DFT results

Compound  Space group  Case  Theory  Volume [A^3/atom]  expt.
MgBeZn4Se6  P3m1  -  r2SCAN  22.4  -
TaPtGe  Pnma, orthorhombic  -  PET-OMat-S (machine-learned potential)  16.3  -
Ag$_{3}$Cu$_{2}$NiIn$_{2}$  R3m, rhombohedral  at 5 GPa  PET-OMAD-S (machine-learned potential)  14.9  -
3R-calcium digermanide  -  -  LDA  22.8  -
Mg$_{2}$Pb$_{3}$S$_{3}$Se$_{2}$  R$\bar{3}$m, rhombohedral  -  r2SCAN  24.1  -
SrAgPb  P$\bar{6}$2m, hexagonal  -  HSE12s  28.9  -
cubic perovskite strontium ferrate(IV)  Pm$\bar{3}$m, cubic  +2% biaxial strain parallel to (001)  PBEsol  11.2  -
nickel tantalate (NiTa$_{2}$O$_{6}$)  P4$_{2}$/mnm, tetragonal  -  PET-OMat-S (machine-learned potential)  11.7  volume = 11.33 Å³/atom (diffraction)
rock-salt NaF  Fm-3m  -  PBEsol+D3(BJ)  11.9  volume = 12.49 Å³/atom (341 K, diffraction)
NiTi2Te4  C2/m  -  PBEsol  21.7  -
Pt  Fm-3m  -  PBEsol  15.0  volume = 15.08 Å³/atom (diffraction)
Y2C electride  R-3m  -1.5% biaxial strain in the (10-10) plane  SevenNet-l3i5 (machine-learned potential)  22.6  unstrained Y2C (R-3m): volume = 22.71 Å³/atom (diffraction)
PdAu$_{2}$In  P3m1, trigonal  -2.25% axial strain in the [11$\bar{2}$0] direction  WC  17.8  -
Mg2GeO4  I4/mmm  -  LDA  10.1  Mg2GeO4 (Fd-3m): volume = 10.01 Å³/atom (diffraction)
ordered TiTe$_{1.25}$S$_{0.75}$  Cm, monoclinic  -  rev-vdW-DF2  24.8  -
VCuCd$_{2}$  P4/mmm, tetragonal  -  LAK  18.5  -
Al5P2As3  I-4m2  at 1 GPa  HSE06  21.6  -
ReMo$_{2}$PtTe$_{8}$  P2/m, monoclinic  -  rev-vdW-DF2  25.5  -
CsLaPb$_{2}$O$_{6}$  P4/mmm, tetragonal  -  r2SCAN  15.7  -
NaCaIrH6  P4/nmm  -0.8% biaxial strain in the (001) plane  CHGNet 0.3.0 (machine-learned potential)  10.8  -
HfSnO4  P-4m2  at 9 GPa  r2SCAN  10.8  -
Ga$_{4}$Al$_{3}$Sb$_{2}$As$_{5}$  R3m, rhombohedral  -  GFN1-xTB (tight binding)  24.2  -
germanium selenide (GeSe)  P6$_{3}$/mmc, hexagonal  +2.4% biaxial strain parallel to (10$\bar{1}$0)  MACE-MPA-0 (machine-learned potential)  23.7  unstrained GeSe (Pnma): volume = 22.57 Å³/atom (diffraction)
PdAu6  R-3m  -  PBEsol  16.7  -
Mg$_{4}$RuCu$_{3}$  P4/mmm, tetragonal  -  r2SCAN  15.1  -
mu-Nb6Co7  R-3m  -  SevenNet-l3i5 (machine-learned potential)  13.8  -
Hf$_{2}$B$_{3}$C  Imm2, orthorhombic  -1% axial strain in the [010] direction  r2SCAN  9.5  -
W$_{2}$Pd$_{2}$AgAu  Imma, orthorhombic  at 4 GPa  EAM (force field)  16.2  -
CoTa2O6  P42/mnm  -  r2SCAN  11.4  volume = 11.43 Å³/atom (diffraction)
CrB-type VB  Cmcm  -2.25% uniaxial strain along [100]  PBEsol  8.8  unstrained VB (Cmcm): volume = 9.43 Å³/atom (diffraction)
Cr$_{3}$Fe$_{2}$Pt  P3m1, trigonal  -  MACE-MPA-0 (machine-learned potential)  12.7  -
PbO2  Fm-3m  -  PBEsol+D3(BJ)  12.3  PbO2 (P42/mnm): volume = 13.88 Å³/atom (diffraction)